DFT results

| Formula | Space group | Theory | Remark | Result | observed |
|---|---|---|---|---|---|
| LuAcS3 | Pnma | r2SCAN meta-GGA | the crystal is unstable | reaction energy for loss of solid sulfur 3.41 eV per S atom | - |
| Ac3BiSe3 | C2 | r2SCAN+rVV10 | - | calculated VBM–CBM gap 0.74 eV | - |
| CePd2P2 | I4/mmm | r2SCAN meta-GGA | - | net magnetic moment μ 0.00 μB/atom | saturation moment per atom = 0.386 μB (ThCr2Si2-type tetragonal, single crystal, VSM magnetometry) |
| C4N4S | Cm | r2SCAN+D4 | - | net magnetic moment μ 0.00 μB/atom | - |
| Na2Ca3Ta2O9 | R32 | HSE06 hybrid DFT | - | calculated VBM–CBM gap 5.23 eV | - |
| gamma-titanium monohydride | P42/mmc | r2SCAN meta-GGA | - | volume per atom 9.9 Å³/atom | - |
| orthorhombic samarium manganite | - | r2SCAN+U fit to orders, mean field | - | MFA Curie temperature from a fit to different magnetic orderings 210 K | - |
| Mo2CrB6 | P6/mmm | r2SCAN meta-GGA | - | D_calc 6.73 g/cm^3; E_compound − E_competing phases 97 meV/atom; cohesive energy E_c 6.09 eV/atom; N(E_F) 0.36 per eV per atom | - |
| Ti5Si3 | P63/mcm | DFT (PBE) | - | net magnetic moment μ 0.00 μB/atom | - |
| LZC (Li2ZrCl6) | P-31m | the RPA on formation and cohesion (on PBEsol's orbitals) | from hcp Zr | random-phase-approximation (RPA) formation energy -2.00 eV/atom | - |
| Li2Be3GeN4 | C2/m | r2SCAN meta-GGA | - | volume per atom 8.7 Å³/atom | - |
| Rb2PH2 | Imm2 | r2SCAN meta-GGA | - | enthalpy of formation -0.33 eV/atom | - |